First-principles data

wurtzite SiGe [P63mc], +2.4% biaxial strain in the (11-20) plane | DFT (PBEsol) (remark: without LO-TO splitting) | highest-frequency Γ mode without LO–TO splitting: 397 cm⁻¹ [observed: Si0.5Ge0.5 (diamond-type random alloy, Fd-3m): highest zone-centre phonon = 490 cm⁻¹ (film, 300 K, Raman scattering)]